First-principles data

N12-SX gives BGa2InSb4 (P-4m2, #115) a calculated smallest valence-to-conduction band gap at the same k-point of 0.327 eV.
HSE06+D3(BJ) gives the hafnium tin selenide Hf2Sn3Se10 (C2/m, #12) (+1.5% biaxial strain in the (001) plane) a calculated smallest valence-to-conduction band gap at the same k-point of 0.832 eV.
PBEsol predicts that Li2PbS2Se2Sn (P2, #3) (+0.75% biaxial strain in the (001) plane) has a calculated smallest valence-to-conduction band gap at the same k-point of 1.803 eV.
OFR2 predicts that As2CsMg4P (P4/mmm, #123) has a calculated smallest valence-to-conduction band gap at the same k-point of 1.432 eV.
B3LYP gives AsPTe2S4 (P1) a calculated smallest valence-to-conduction band gap at the same k-point of 2.018 eV.
HSE06+D3(BJ) predicts that Pt2SSe5Sn (Cm, #8) (on the lattice of TiPt2SSe5) has a calculated smallest valence-to-conduction band gap at the same k-point of 1.538 eV.
LDA gives FePSe (P2_1/c, #14) a calculated smallest valence-to-conduction band gap at the same k-point of 0.642 eV.
mBEEF gives C3H5N3O4 (Cc) a calculated smallest valence-to-conduction band gap at the same k-point of 4.030 eV.
Experiment gives GeMgO3 (Pbca) an optical gap of 5.68 eV (polycrystal, 295 K, diffuse reflectance). LDA gives GeMgO3 (R32, #155) a calculated smallest valence-to-conduction band gap at the same k-point of 3.088 eV.
LAK gives the ruthenium oxide RuO4 (C2/c, #15) (at 1.5 GPa) a calculated smallest valence-to-conduction band gap at the same k-point of 2.856 eV.
In the lab, PbO (P4/nmm) shows a smallest direct gap of 2.84 eV (300 K, optical absorption). optB88-vdW gives β-PbO (Pbcm) a calculated smallest valence-to-conduction band gap at the same k-point of 1.931 eV.
r2SCAN gives ordered Mg0.8Zn0.2Se (R-3m, #166) (on the lattice of Cd4ZnSe5) a calculated smallest valence-to-conduction band gap at the same k-point of 1.743 eV.